We ran GW (G0W0 from PBE) on rock-salt LiBr (Fm-3m) and found that its calculated lowest direct bandgap is 7.401 eV. When it is measured, the band gap is 7.6 eV.

We ran PBE on orthorhombic Pt3Cu (Pmmm) (-1.2% axial strain in the [001] direction) and found that its lattice parameter along the a axis is 2.768 Å, its lattice parameter b is 3.934 Å, its lattice constant c is 5.417 Å, its density is 18.26 g/cm3, its average nearest-neighbor distance is 2.681 Å and its minimum first-shell coordination distance d_min of Pt is 2.653 Å.

We ran rev-vdW-DF2 on tetragonal ZnCdPb2O4 (P4mm) and found that its V/N is 16.5 A^3/atom.

When MnCoIn2 (Fm-3m) (at 3 GPa) is calculated with LDA (remark: doubtful), the electronic density of states near the Fermi level (within about 0.2 eV) is 0.835 states/eV per atom and the electron spin polarization in an energy window around E_F is -44.93 %.

We ran PET-MAD-S 1.6 (machine-learned potential) on orthorhombic Ta2F (Fmmm) and found that its formation energy from the elements is -1.05 eV atom⁻¹.

We ran r²SCAN on cubic Ba2YPaO6 (Fm-3m) and found that its V/N is 17.0 A^3/atom.

We ran PBE+U on triclinic Cs6MnGe2O8 (P-1) and found that its formation energy from the elements is -1.96 eV atom⁻¹.

When monoclinic ordered Ta0.4Nb0.6C (C2/m) is calculated with PBEsol, the V/N is 11.0 A^3/atom.

When monoclinic In3AlGa2S3Se3 (Cm) is calculated with LDA, the electron effective mass m* is 0.13 mₑ.

When cubic TaZn3 (Pm-3m) is calculated with LDA, the C44 is 129.8 GPa, the Poisson's ratio ν_H in the Hill approximation is 0.255, the polycrystalline longitudinal sound velocity is 5.216 km/s, the polycrystalline shear wave velocity is 2.992 km/s and the Debye temperature Θ_D from the average sound velocity is 413.0 K.

When CuAu-ordered In0.5Ga0.5Sb (-1% axial strain in the [110] direction) is calculated with SCAN, the V/N is 31.5 A^3/atom.

When trigonal ordered AlAs0.5Sb0.5 (P3m1) (+4.5% axial strain in the [1-100] direction) is calculated with PET-OMat-S (machine-learned potential), the V/N is 27.4 A^3/atom.

When monoclinic ordered Sn0.5Ge0.5Se2 (C2/m) (P-3m1 ordering) is calculated with LDA (remark: doubtful), the electronic density of states near the Fermi level (within about 0.4 eV) is 0.266 states/eV per atom.

When simple cubic Sn is calculated with PBE+D3 (remark: doubtful), the electronic density of states near the Fermi level (within about 0.4 eV) is 0.576 states/eV per atom.

We ran HSE06 on SiGe (P-6m2) and found that its calculated bandgap energy is 0.69 eV. When Si0.5Ge0.5 (alloy, amorphous) is measured, the optical gap is 1.43 eV (film, hydrogenated a-Si,Ge:H, about 50 at.% Ge, magnetron sputtered, Tauc plot).

When β-GaS (P63/mmc) (+3% biaxial strain in the (0001) plane, other dimensions held) is calculated with PBEsol+D3(BJ) (remark: without LO-TO splitting), the highest-frequency Γ mode without LO–TO splitting is 356 cm^-1. In the lab, unstrained GaS (β, P63/mmc) shows a highest zone-centre phonon of 360.6 cm⁻¹ (single crystal, 298 K, A1g, highest Raman-active mode, Raman scattering).